Simulation summary

compound; symmetry; case; theory; remark; result; experiment
L10 NiCu; P4/mmm; -; r2SCAN; -; mean Fermi velocity 3.145 10⁵ m/s; -
hexagonal RuHfN2; P-6m2; -; PW91; doubtful; mean Fermi velocity 2.691 10⁵ m/s; -
cubic tantalum(III) nitride; -; -; revPBE; -; mean Fermi velocity 10.01 10⁵ m/s; -
Cu3Au-type Pt3V; -; -1.5% biaxial strain in the (111) plane, other dimensions held; WC; doubtful; mean Fermi velocity 2.643 10⁵ m/s; -
rhombohedral SnMgSb2; R3m; -; PBE; -; mean Fermi velocity 3.425 10⁵ m/s; -
cubic In3Gd; Pm-3m; -; PBEsol; doubtful; "mean Fermi velocity 5.511 10⁵ m/s; spin polarisation near the Fermi level -11.62 %"; -
trigonal titanium disulphide; P-3m1; -; PBE+D3(BJ); -; mean Fermi velocity 3.307 10⁵ m/s; -
LaSn3; Pm-3m; on the lattice of LaPb3; PBE; doubtful; mean Fermi velocity 5.289 10⁵ m/s; -
trigonal MoTiN2; P-3m1; on the lattice of ZrMoN2; r2SCAN; -; mean Fermi velocity 3.332 10⁵ m/s; -
cubic cadmium(II) selenide; Fm-3m; -; RPBE; -; mean Fermi velocity 3.873 10⁵ m/s; -
PtCoO2; R-3m; -; PBE; -; mean Fermi velocity 6.451 10⁵ m/s; -
MgIn3; P4/mmm; started as Cmmm; PBE; doubtful; mean Fermi velocity 9.137 10⁵ m/s; -
hexagonal TiHfN2; P-6m2; -; revPBE; doubtful; mean Fermi velocity 4.615 10⁵ m/s; -
hexagonal zirconium(III) nitride; P6_3/mmc; -1.5% biaxial strain in the (0001) plane; PBE; doubtful; mean Fermi velocity 4.787 10⁵ m/s; -
TaNbP2; Pmm2; -; PBE; doubtful; mean Fermi velocity 3.407 10⁵ m/s; -
hexagonal Zn2Th; P6/mmm; +1.2% shear strain between [1-100] and [11-20]; rev-vdW-DF2; doubtful; mean Fermi velocity 3.271 10⁵ m/s; -
cubic CuAgPd2; Fm-3m; -; LDA; -; mean Fermi velocity 3.139 10⁵ m/s; -
orthorhombic TiHfSi2; Cmmm; at 20 GPa; RPBE; doubtful; mean Fermi velocity 4.765 10⁵ m/s; -
rhombohedral BiCuNF; R3m; on the lattice of CuBiNH; WC; -; mean Fermi velocity 2.120 10⁵ m/s; -
rock-salt CrN; Fm-3m; -; PBEsol; not the ground state; "mean Fermi velocity 2.507 10⁵ m/s; spin polarisation near the Fermi level 55.55 %; largest spin moment on one atom 1.830 μB"; ordered moment = 2.4 μB (for Cr, in the orthorhombic phase below the Néel point, by neutron diffraction)
rock-salt lanthanum monoantimonide; -; +1.5% biaxial strain in the (001) plane; PBEsol; -; "mean Fermi velocity 5.924 10⁵ m/s; energy relative to the unstrained cell 7.040 meV/atom; mean in-plane stress, positive in tension 2.107 GPa"; -
rock-salt CdTe; Fm-3m; +1% biaxial strain in the (001) plane, other dimensions held; PBEsol; -; "mean Fermi velocity 5.452 10⁵ m/s; energy relative to the unstrained cell 1.896 meV/atom; mean in-plane stress, positive in tension 1.273 GPa"; -
HfVMnOs; F-43m; -; PBE; -; mean Fermi velocity 3.747 10⁵ m/s; -
orthorhombic In3Ag; Immm; -; PBEsol; doubtful; mean Fermi velocity 10.91 10⁵ m/s; -